{"compound": "CoCu", "space_group": "Pm3̄m, cubic", "method": "DFT-PBE", "magnetic moment [μB per atom]": 0.75}
{"compound": "Nb3Mo3Co7", "space_group": "R3m", "system": "+1% uniaxial strain along [0001]", "method": "DFT (LDA)", "volume [Å³ per atom]": 12.5}
{"compound": "CdHgTe₂", "space_group": "P4̄m2, tetragonal", "method": "PET-MAD-S 1.6 (machine-learned potential)", "lowest optical phonon at the zone centre (negative if imaginary) [cm⁻¹]": 19.07}
{"compound": "CdPtH₆", "space_group": "R3̄m, rhombohedral", "method": "PET-MAD-S 1.6+D3(BJ) (machine-learned potential)", "remark": "without LO-TO splitting", "highest zone-center phonon [cm⁻¹]": 2145}
{"compound": "SiO2", "space_group": "Fd-3m", "system": "at 1.5 GPa", "method": "rev-vdW-DF2", "volume [Å³ per atom]": 17.1, "experiment": "SiO2 (Fd-3m) at ambient pressure: volume 15.04 Å³/atom (diffraction)"}
{"compound": "Al₅InWO₁₂", "space_group": "P1, triclinic", "system": "under biaxial strain of +1% in the (001) plane, other dimensions fixed", "method": "HSE06@PBE", "calculated smallest direct gap [eV]": 4.834}
{"compound": "HfSn₃O₈", "space_group": "Pmmm, orthorhombic", "method": "DFT-PBE", "volume [Å³ per atom]": 12.7}
{"compound": "CsCl-type CaPd", "method": "DFT-PBE", "volume [Å³ per atom]": 22.2}
{"compound": "InBSF₄", "space_group": "F4̄3m, cubic", "method": "DFT-PBE", "density of states within about 0.2 eV of the Fermi level [states/eV per atom]": 0.095}
{"compound": "Ga3AlAsSb3", "space_group": "R3m", "method": "PET-MAD-S 1.6+D3(BJ) (machine-learned potential)", "remark": "without LO-TO splitting", "highest zone-center phonon [cm⁻¹]": 339}
{"compound": "ScIn2YN4", "space_group": "P3m1", "system": "+1.5% biaxial strain in the (11-20) plane", "method": "DFT-r2SCAN", "volume [Å³ per atom]": 16.1}
{"compound": "LaIr₃Si₂", "space_group": "P6/mmm, hexagonal", "method": "RPBE", "density of states within about 0.2 eV of the Fermi level [states/eV per atom]": 0.315}
{"compound": "rock-salt AgCl", "space_group": "Fm3̄m, cubic", "system": "(110) plane strained biaxially by -1.5%", "method": "vdW-DF", "volume [Å³ per atom]": 23.9, "experiment": "unstrained AgCl (Fm-3m): volume 21.33 Å³/atom (diffraction)"}
{"compound": "ZrPtS2Se2", "space_group": "Pm", "method": "PET-OMat-S (machine-learned potential)", "remark": "doubtful: it includes the strain energy of another functional's geometry", "formation energy [eV per atom]": -0.81}
{"compound": "BC₂N", "space_group": "Pmm2, orthorhombic", "system": "+4.5% axial strain in the [010] direction", "method": "DFT-PBE", "energy relative to the unstrained cell [meV/atom]": 28.90, "uniaxial stress, positive in tension [GPa]": 33.31}
{"compound": "Ge₂InGaS₅", "space_group": "P3m1, trigonal", "method": "DFT (LDA)", "calculated band gap [eV]": 0.00}